Simulation summary

MoAg6 (Fm-3m) by PBE -> magnetic moment 0.59 μB per atom
orthorhombic ZrGeO$_4$ (zirconium germanate) (Cmmm, orthorhombic) by rigid-ion Morse (force field) -> isotropic shear modulus μ (Hill approximation) 135.3 GPa, polycrystalline Young's modulus (Hill) 348.6 GPa, isotropic Poisson ratio (VRH) 0.288, speed of sound (longitudinal, polycrystalline) 8.932 km s⁻¹, transverse wave speed c$_T$ in a polycrystalline solid 4.870 km s⁻¹, θ$_D$ from elastic constants 725.9 K
monoclinic Cd$_3$GeIn$_2$O$_8$ (Cm, monoclinic) by PBEsol -> minimum distance from O to its nearest neighbors 1.787 Å, longest O–neighbour distance in the first coordination sphere 2.238 Å
InS (P63/mmc), started as NiAs type by PET-OMat-S (machine-learned potential) (remark: doubtful: it includes the strain energy of another functional's geometry) -> energy relative to the P63/mmc phase 193.4 meV atom⁻¹
tetragonal F$_2$STa (P4/mmm, tetragonal) by PET-MAD-S 1.6 (machine-learned potential) -> formation energy per atom -2.21 eV atom⁻¹
orthorhombic CrSBr (chromium sulfide bromide) (Pmmn, orthorhombic), FM by PBE0 -> magnetic moment 1.00 μB per atom [expt.: CrSBr (orthorhombic layered van der Waals, Pmmn): saturation moment per atom = 0.9167 μB (single crystal, in a saturating field, magnetization)]
monoclinic AlBrCuI$_3$ (Cm, monoclinic) by LDA -> CBM effective mass 0.61 m_0
Sn2GeSiO8 (P2/m), -3% biaxial strain in the (001) plane by PBEsol -> energy relative to the unstrained structure 19.11 meV atom⁻¹, mean in-plane stress (negative in compression) -9.594 GPa